2H-MoSe₂
functional: HSE06+D3
computed band gap: 1.12 eV
expt.: band gap 1.1 eV (layer-type)

EuBiW₂O₉ (Pnma)
functional: HSE06+D3
computed band gap: 2.90 eV

wulfenite (PbMoO₄), using the r²SCAN-relaxed structure
functional: HSE06
computed band gap: 3.75 eV

rock-salt RbI (Fm-3m), on the r2SCAN+rVV10 structure
functional: QSGW
computed band gap: 7.39 eV
expt.: band gap 6.1 eV (rocksalt)

MnWO₄ (P2/c)
functional: HSE06
computed band gap: 3.53 eV

CsB₃O₅ (P2₁2₁2₁), using the r²SCAN-relaxed structure
functional: G₀W₀@PBE
computed band gap: 8.56 eV
expt.: optical gap 7.42 eV (absorption edge)

FeSi-type OsSi (P2₁3)
functional: B3LYP
computed band gap: 1.48 eV
expt.: band gap 0.34 eV (cubic)

zircon-type NdVO₄
functional: vdW-DF2
remark: 4f levels left out
computed band gap: 2.76 eV
expt.: optical gap 3.72 eV (zircon, single crystal, 298 K, direct, from Urbach-edge fit, optical absorption)

Co₃Al₂Si₃O₁₂ (Ia3̄d)
functional: HSE06+D3
remark: D3 may have made this false
computed band gap: 5.06 eV

Os₂Si₃ (Pbcn)
functional: MS2
computed band gap: 0.94 eV
expt.: band gap 2.3 eV (orthorhombic)

vacancy-ordered double perovskite Rb₂SnBr₆ (Fm3̄m), using the r2SCAN-rVV10 relaxed structure
functional: G₀W₀@PBE
computed band gap: 3.19 eV

Eu₂O₂(SO₄) (C2/c)
functional: r2SCAN+rVV10
computed band gap: 0.00 eV

cubic BaSnO3 (Pm-3m), on the r2SCAN structure
functional: DD-RSH-CAM with spin-orbit coupling
computed band gap: 3.69 eV
expt.: band gap 2.99 eV (cubic perovskite, single crystal, 297 K, indirect, optical transmission)

δ-Er2S3 (P21/m), on the r2SCAN structure
functional: B3LYP
remark: 4f levels left out
computed band gap: 2.77 eV
expt.: band gap 2.58 eV (monoclinic, single crystal)

tetragonal TlS (I4/mcm)
functional: HSEsol
computed band gap: 1.16 eV
expt.: band gap 0.9 eV

HgF (I4/mmm)
functional: HSE06
computed band gap: 2.96 eV